VNO2F6 (Cmmm)
functional: LDA
theoretical energy band gap: 3.2 eV

MgCdHg2Te4 (Pm)
functional: DD-r2SCANH+SOC
theoretical energy band gap: 1.0 eV

Cu3NbSe3Te (R3m)
functional: HSE06
theoretical energy band gap: 1.9 eV

Ti2W2N3 (I4/mmm)
functional: PBEsol
theoretical energy band gap: 0.0 eV

B2NP (Pmc21), -3.6% biaxial strain in the (100) plane
functional: GFN1-xTB (tight binding)
theoretical energy band gap: 2.4 eV

Fe3Ge (Fm-3m), +2% biaxial strain in the (110) plane
functional: r2SCAN
theoretical energy band gap: 0.0 eV

cuprite (dicopper oxide), +1.5% uniaxial strain along [111]
functional: N12
theoretical energy band gap: 0.6 eV
experiment: unstrained Cu2O (Pn-3m): band gap = 2.17 eV (0 K)

Si2CGe (P-4m2), at 2.5 GPa
functional: HSE06
theoretical energy band gap: 0.0 eV

Hf4AsPTe4 (C2/m)
functional: HISS
theoretical energy band gap: 0.0 eV

silver orthoarsenate (Ag3AsO4) (P-43n), +3% biaxial strain in the (001) plane
functional: M06-SX
theoretical energy band gap: 1.5 eV
experiment: unstrained Ag3AsO4 (P-43n): band gap = 1.6 eV (powder)

RbK2LaBr6 (R3), +1% biaxial strain in the (0001) plane
functional: HSE06
theoretical energy band gap: 5.7 eV

MgO (P42/mnm)
functional: LDA
theoretical energy band gap: 3.5 eV
experiment: MgO (Fm-3m): band gap = 7.77 eV

pyrite-type stannic oxide (Pa-3), +0.5% uniaxial strain along [111]
functional: r2SCAN
theoretical energy band gap: 1.6 eV
experiment: unstrained SnO2 (phase not stated): band gap = 3.6 eV (macroscopic bulk)

TiPtCuZn (I-4m2)
functional: HISS+SOC
theoretical energy band gap: 0.0 eV

Ca2AuO2I (R-3m)
functional: PBEsol
theoretical energy band gap: 2.0 eV

ZrSnSSe3 (Cm)
functional: r2SCAN0+SOC
theoretical energy band gap: 2.0 eV

Ca2MgN2 (C2/m), +0.5% biaxial strain in the (001) plane
functional: r2SCANh
theoretical energy band gap: 1.2 eV

wurtzite zinc(II) sulfide, -1% biaxial strain in the (10-10) plane
functional: M06-2X
theoretical energy band gap: 6.2 eV
experiment: unstrained ZnS (2H, P63mc): band gap = 3.91 eV (2 K, gap at Gamma)

Fe4Al3Si (P4/mmm)
functional: PBEsol+SOC
theoretical energy band gap: 0.0 eV

MgTi5 (P-6m2)
functional: optB88-vdW
theoretical energy band gap: 0.0 eV

BaAs3 (C2/m), +1.6% biaxial strain in the (001) plane
functional: r2SCAN+SOC
theoretical energy band gap: 0.0 eV

Mo3S4SeTe (Cm), at 4 GPa
functional: GFN1-xTB (tight binding)
theoretical energy band gap: 1.1 eV

YSc2In2N5 (R-3m), -0.75% biaxial strain in the (0001) plane
functional: HSE06
theoretical energy band gap: 2.4 eV

La2Pd2SnAs (P-6m2)
functional: HSE06
theoretical energy band gap: 0.0 eV